{"formula": "beta-MgPd₃", "sg": "Pm3̄m", "case": "cerium at the magnesium position, doped with 11.1% cerium", "xc": "LDA", "density of states within about 0.4 eV of the Fermi energy [states/eV per atom]": 0.824}
{"formula": "AlSb (aluminium antimonide)", "expt.": "band gap 1.6 eV", "xc": "HSE06", "calculated band gap [eV]": 1.7}
{"formula": "A-type dieuropium trioxide", "expt.": "Eu2O3 (Ia-3): formation enthalpy -392.3 kcal/mol (298 K)", "xc": "SevenNet-0 (machine-learned potential)", "formation enthalpy [eV atom⁻¹]": -2.7}
{"formula": "rutile tin(IV) oxide", "case": "neutral tin vacancy defect, 24-atom host supercell", "xc": "LDA", "total spin moment per cell [μ_B]": 3.969, "max. atomic spin moment ms [μ_B]": 0.639}